Simulation summary

- AlSbO4 (space group No. 152), pressure: 1.5 GPa: HSE06@PBE theoretical E_gap 4.43 eV
- NbRu (space group P4/mmm): PW91 (remark: doubtful: it includes the strain energy of another functional's geometry) energy relative to the CsCl-type phase -26.02 meV atom⁻¹
- Hf3Ag3Sn2 (space group No. 99): LDA N(E) within ~0.2 eV of EF 0.327 states/eV per atom
- ordered GaP0.25As0.5Sb0.25 (space group No. 25): PET-OMat-S (machine-learned potential) wavenumber of the lowest-lying optical phonon at the Brillouin zone centre (negative if imaginary) 57.66 cm-1
- HgTe (space group F-43m): PBEsol (remark: without LO-TO splitting) highest optical phonon frequency at Γ 110 cm-1 [lab value: HgTe (zinc blende, F-43m): highest zone-centre phonon = 116 cm⁻¹ (film, 1.5 K, resonant Raman scattering)]
- Na2Cr3SbO8 (space group No. 166): PBE+U maximum spin magnetic moment on a single atom 2.990 μB
- Co2Ni2VSi3 (space group No. 6): SevenNet-l3i5 (machine-learned potential) cell volume per atom 11.6 Å3/atom
- Te4Se5 (space group No. 1), P1 ordered phase, 44% dissimilar pairs: PBE (remark: doubtful: it includes the strain energy of another functional's geometry) formation energy per atom 0.03 eV atom⁻¹
- CoPtNi (space group I4mm): PBE a-axis length 2.663 Å, unit-cell parameter c 10.71 Å, crystal density 13.67 g/cm3, average nearest-neighbor distance 2.531 Å
- ordered Ga0.75Al0.25P0.5As0.5 (space group No. 6), under biaxial strain of -1.6% in the (001) plane: PBE largest P–ligand distance in the first coordination shell 2.381 Å, out-of-plane strain ε⊥ for the (001) orientation 0.903 %
- Hf2Ti3Mo3N8 (space group No. 6), under uniaxial strain of +1% in the [001] direction: PBE largest N–ligand distance in the first coordination shell 2.607 Å, mean transverse strain ε_trans -0.205 %
- ordered CdS0.5Te0.5 (space group No. 156), under biaxial strain of +1.5% in the (0001) plane: B3LYP theoretical E_gap 1.31 eV